Task: estimate the PBEsol result for AsGa3In3N5 [Pm, #6].
Answer: V/N 15.5 Å3/atom

Q: What does PET-OMAD-S (machine-learned potential) give for Cu7Pb [Fm-3m, #225]?
A: The V/N is 13.1 Å3/atom.

Task: estimate the HSE06+D3(BJ) result for P [Pa-3, #205].
Answer: calculated band gap 2.43 eV
When P (black phosphorus (orthorhombic), Cmce) is measured, the band gap is 0.33 eV (4.4 K, scanning tunneling spectroscopy).

Task: estimate the HSE06 result for BrCl2Cs [P6_3/mmc, #194] (+1% biaxial strain in the (0001) plane).
Answer: calculated band gap 4.01 eV

Q: What does PBEsol give for In2SeSn [Pmm2, #25]?
A: The configurational energy (I-42d ordering taken as zero) is 34.20 meV/atom.

Task: estimate the MACE-MPA-0 (machine-learned potential) result for Nb4CoPt3Ge4 [Pm].
Answer: ΔEf -0.56 eV/atom

Q: What does rigid-ion Morse (force field) give for MgSiO3 post-perovskite [Cmcm] (+2.4% uniaxial strain along [100])?
A: The V/N is 8.8 Å3/atom.
As measured, unstrained MgSiO3 (Pbca) has a volume of 10.42 Å³/atom (diffraction).

Q: What does optPBE-vdW give for Co2Pd8Pt [C2/m, #12]?
A: The mean density of states in a window of roughly ±0.4 eV centred on EF is 1.335 states/eV per atom, the DOS spin polarization near EF is -40.69 % and the maximum atom-resolved spin moment is 2.088 Bohr magnetons.

Task: estimate the PBEsol result for As2O6PdSr [R3m, #160].
Answer: directionally averaged hole effective mass (harmonic mean) 5.903 mₑ, Voigt–Reuss–Hill shear modulus 23.31 GPa, Young's modulus E in the Hill approximation 62.63 GPa, Poisson's ratio from the Hill-averaged bulk and shear moduli 0.343 and polycrystalline P-wave velocity 4.694 km/s

Task: estimate the SevenNet-l3i5 (machine-learned potential) result for CoRu2W [Pmm2, #25].
Answer: V/N 13.7 Å3/atom

Q: What does HSE06 give for AsInSeZn [R3m, #160] (+1.5% biaxial strain in the (0001) plane)?
A: The strong-absorption onset (α = 10 μm⁻¹) is 2.601 eV, the power reflection coefficient at 589 nm is 25.43 %, the real part of the complex refractive index at 589 nm is 3.013, the imaginary refractive index (589 nm) is 0.242, the real part of the complex refractive index at 193 nm is 1.812 and the imaginary refractive index (193 nm) is 2.237.

Task: estimate the PET-OMat-S (machine-learned potential) result for CoMn2Pb [F-43m, #216] (on the lattice of Mn2CoGe).
Answer: Voigt–Reuss–Hill shear modulus 102.5 GPa, Young's modulus E in the Hill approximation 284.6 GPa, single-crystal elastic constant C11 486.9 GPa, single-crystal elastic constant C12 392.4 GPa, single-crystal elastic constant C44 171.1 GPa and Poisson's ratio from the Hill-averaged bulk and shear moduli 0.388

Q: What does r²SCAN give for Fr2H6Hf [P-3m1, #164]?
A: The single-crystal elastic constant C33 is 16.95 GPa, the single-crystal elastic constant C44 is 9.40 GPa, the Poisson's ratio from the Hill-averaged bulk and shear moduli is 0.236, the polycrystalline P-wave velocity is 2.108 km/s, the transverse wave speed cT in a polycrystalline solid is 1.238 km/s and the ΘD (elastic) is 148.7 K.

Task: estimate the r²SCAN result for FNa3Te [Pm-3m, #221] (+1.5% biaxial strain in the (001) plane, other dimensions held).
Answer: directionally averaged hole effective mass (harmonic mean) 0.827 mₑ, E(ε) − E(0) 2.882 meV/atom and average of the two in-plane principal stresses (tension taken as positive) 1.245 GPa

Q: What does MACE-MPA-0 (machine-learned potential) give for Al5CoPd4 [P4/mmm, #123]?
A: The lowest zone-center optical phonon frequency (negative if imaginary) is 60.53 1/cm.

Task: estimate the SOGGA11 result for Pd9Ni2Se [P4/mmm].
Answer: mean density of states in a window of roughly ±0.4 eV centred on EF 1.490 states/eV per atom, DOS spin polarization near EF -27.48 % and maximum atom-resolved spin moment 0.752 Bohr magnetons